DFT results

1T-hafnium(IV) sulfide (P-3m1), +2% [1-100] uniaxial strain by PBE+D3(BJ) → lattice constant a 3.649 Å, c-axis length 5.736 Å, theoretical density 6.162 g/cm^3, mean distance to the closest neighbouring atom 2.537 Å, distance from hafnium to the closest atom in its first coordination shell 2.537 Å, longest Hf–X distance (X = first-shell neighbor) 2.553 Å; vs experimental value: unstrained HfS2 (P-3m1): a = 3.635, c = 5.856 Å, density = 6.18 g/cm³ (pycnometry)
In2PI (R3m) by PBE+D3(BJ) → lattice constant a 4.201 Å, c-axis length 26.29 Å, theoretical density 4.804 g/cm^3, mean distance to the closest neighbouring atom 2.784 Å, distance from iodine to the closest atom in its first coordination shell 3.083 Å, longest I–X distance (X = first-shell neighbor) 3.083 Å
orthorhombic platinum monosilicide, pressure: 12 GPa by PBEsol → lattice constant a 5.482 Å, b lattice parameter 3.537 Å, c-axis length 5.823 Å, theoretical density 13.13 g/cm^3, mean distance to the closest neighbouring atom 2.404 Å, distance from silicon to the closest atom in its first coordination shell 2.404 Å; vs experimental value: PtSi (orthorhombic, Pnma) at ambient pressure: density = 12.47 g/cm³; PtSi (Pnma): a = 5.577 Å (diffraction, on the paper's own axes)
Sn3MgO4 (P4mm) by rev-vdW-DF2 → lattice constant a 3.870 Å, c-axis length 9.576 Å, theoretical density 5.146 g/cm^3, mean distance to the closest neighbouring atom 2.147 Å
AlIn2P2As (P3m1) by PBEsol → lattice constant a 4.103 Å, c-axis length 10.10 Å, theoretical density 4.439 g/cm^3, mean distance to the closest neighbouring atom 2.491 Å
α-elemental chromium by PBE (remark: doubtful) → lattice constant a 2.850 Å, theoretical density 7.461 g/cm^3, mean distance to the closest neighbouring atom 2.468 Å; vs experimental value: a = 2.881 Å (α (bcc)), density = 7.16 g/cm³ (bcc)
GaAlN2 (R3m), at 0.5 GPa by PBE → lattice constant a 3.161 Å, c-axis length 15.49 Å, theoretical density 4.634 g/cm^3, mean distance to the closest neighbouring atom 1.916 Å, avg. NN distance at the N site (4 neighbors) 1.936 Å
Hf2CN (P4/mmm), pressure: 8 GPa by PBEsol → lattice constant a 3.187 Å, c-axis length 4.505 Å, theoretical density 13.90 g/cm^3, mean distance to the closest neighbouring atom 2.252 Å, avg. NN distance at the Hf site (6 neighbors) 2.253 Å
Ba3SnTi2O9 (P4/mmm), at 16 GPa by PBE → lattice constant a 3.962 Å, c-axis length 11.85 Å, theoretical density 6.877 g/cm^3, mean distance to the closest neighbouring atom 2.120 Å, distance from barium to the closest atom in its first coordination shell 2.770 Å, longest Ba–X distance (X = first-shell neighbor) 2.852 Å
Cu2Na2TeO6 (C2/m), +0.5% [001] uniaxial strain by PBEsol → lattice constant a 5.803 Å, b lattice parameter 8.645 Å, c-axis length 6.016 Å, theoretical density 4.809 g/cm^3, mean distance to the closest neighbouring atom 2.011 Å, distance from copper to the closest atom in its first coordination shell 1.957 Å; vs experimental value: Cu2Na2TeO6 (C2/m): a = 5.702, b = 8.657, c = 5.939 Å (295 K, neutron powder diffraction, on the paper's own axes)
TlKTeCl6 (P42/mmc) by LDA → lattice constant a 6.904 Å, c-axis length 9.769 Å, theoretical density 4.164 g/cm^3, mean distance to the closest neighbouring atom 2.725 Å, distance from potassium to the closest atom in its first coordination shell 3.453 Å, longest K–X distance (X = first-shell neighbor) 3.453 Å
A15 trivanadium silicide, pressure: 12 GPa by r²SCAN → lattice constant a 4.601 Å, theoretical density 6.169 g/cm^3, mean distance to the closest neighbouring atom 2.368 Å, distance from vanadium to the closest atom in its first coordination shell 2.300 Å, longest V–X distance (X = first-shell neighbor) 2.817 Å, ΔV/V_0 -5.133 %; vs experimental value: V3Si (Pm-3n) at ambient pressure: a = 4.712 Å, density = 5.67 g/cm³ (X-ray)
Zn5Hg3S8 (Pm), +3% [010] uniaxial strain by LDA → lattice constant a 6.681 Å, b lattice parameter 3.971 Å, c-axis length 12.65 Å, theoretical density 5.864 g/cm^3, mean distance to the closest neighbouring atom 2.338 Å, distance from mercury to the closest atom in its first coordination shell 2.492 Å
MoWSeTe3 (P3m1), biaxial ε_∥ = -0.5%, (0001) plane by rev-vdW-DF2 → lattice constant a 3.460 Å, c-axis length 13.84 Å, theoretical density 8.582 g/cm^3, mean distance to the closest neighbouring atom 2.672 Å, distance from selenium to the closest atom in its first coordination shell 2.565 Å, longest Se–X distance (X = first-shell neighbor) 2.565 Å
Cu3MnRb2F10 (P-1) by PBE+U → lattice constant a 6.659 Å, b lattice parameter 6.683 Å, c-axis length 7.236 Å
MoHfS3Te (P3m1) by rev-vdW-DF2 → lattice constant a 3.437 Å, c-axis length 12.53 Å, theoretical density 6.452 g/cm^3, mean distance to the closest neighbouring atom 2.540 Å, distance from hafnium to the closest atom in its first coordination shell 2.532 Å, longest Hf–X distance (X = first-shell neighbor) 2.550 Å